Crystal  Symmetry  System  Method  Remark  Result  experimental value
SrGaH5  F-43m  in the BaGaH5 lattice  PET-OMAD-S+D3(BJ) (machine-learned potential)  -  lowest zone-center optical phonon frequency (negative if imaginary) -421.4 1/cm  -
AgAlS2 (silver aluminum sulfide)  P-4m2  at 1 gigapascals  r²SCANh  -  calculated smallest direct gap 2.804 eV  AgAlS2 (chalcopyrite, I-42d) at ambient pressure: band gap 3.13 eV
Cs2MgI2Cl2  I4/mmm  under uniaxial strain of -0.75% in the [100] direction  DFT (r2SCAN)  -  c 18.56 angstrom; mass per unit volume 3.905 g/cc; mean distance to the closest neighbouring atom 2.987 angstrom; smallest first-neighbour distance of chlorine 2.638 angstrom; first-shell Cl bond distance (max.) 2.669 angstrom; strain averaged over the two transverse directions 0.253 %  -
MgZnO2  P4/nmm  at 3 gigapascals  DFT (r2SCAN)  -  mean κ_lat (T = 300 K) 17.30 W m⁻¹ K⁻¹; κ_L (⊥ c, 300 K) 19.00 W m⁻¹ K⁻¹; c-axis component of the lattice thermal conductivity tensor at 300 K 13.89 W m⁻¹ K⁻¹; mean κ_lat of the monoisotopic crystal at T = 300 K 17.68 W m⁻¹ K⁻¹  -
Ca2SnS3  Immm  -  hybrid DFT (HSE06)  doubtful: the cell's symmetry or starting geometry may have kept it from a lower structure  calculated band gap E_g 1.9 eV  -
Ni2Cu2Al  I4/mmm  +1% (001) biaxial strain  DFT (PBEsol)  -  average volume per atom 11 Å^3/atom  -
AlCu  P6/mmm  under uniaxial strain of +1.2% in the [1-100] direction  DFT (r2SCAN)  doubtful: the k-mesh, or the interpolation on it, may be too coarse; without LO-TO splitting  maximum zone-center phonon frequency (no LO-TO splitting) 359 1/cm  -
Sn4SiGe5  Imm2  -3% biaxial strain in the (010) plane  DFT (PBEsol)  -  average volume per atom 26 Å^3/atom  -
monoclinic WO3  P21/c  +3% uniaxial strain along [010], other dimensions held  hybrid DFT (HSE06)  -  lowest zone-center optical phonon frequency (negative if imaginary) 65.76 1/cm  -
MgCd2O3  P-3m1  -  N12  -  average volume per atom 12 Å^3/atom  -
GaAl2As3  Immm  -  GFN1-xTB (tight binding)  without LO-TO splitting  maximum zone-center phonon frequency (no LO-TO splitting) 240 1/cm  -
ScAlCO  P63mc  -  PET-MAD-S 1.6 (machine-learned potential)  -  average volume per atom 12 Å^3/atom  ScAlCO (R-3m): volume 11.55 Å³/atom (293 K, diffraction)
Ru4Al3Si  Pmmm  -  DFT (r2SCAN)  -  electron-phonon resistivity at 300 K 8 μΩ·cm  -
In7P4As3  R3m  -  DFT (PBEsol)  -  single-crystal elastic constant C44 25.77 GPa; Poisson's ratio ν_H in the Hill approximation 0.294; theoretical Vickers hardness (H_v, empirical model) 4.429 GPa; polycrystalline longitudinal sound velocity 4.417 km/s; v_t (polycrystal) 2.387 km/s; Debye temperature derived from elastic moduli 265.9 K  -
MgNaAgSnS4  I-4  -  DFT (PBEsol)  -  average volume per atom 24 Å^3/atom  -
Ba6Sr2MgCa3  Imm2  under uniaxial strain of +1.5% in the [100] direction  PET-MAD-S 1.6 (machine-learned potential)  -  average volume per atom 53 Å^3/atom  -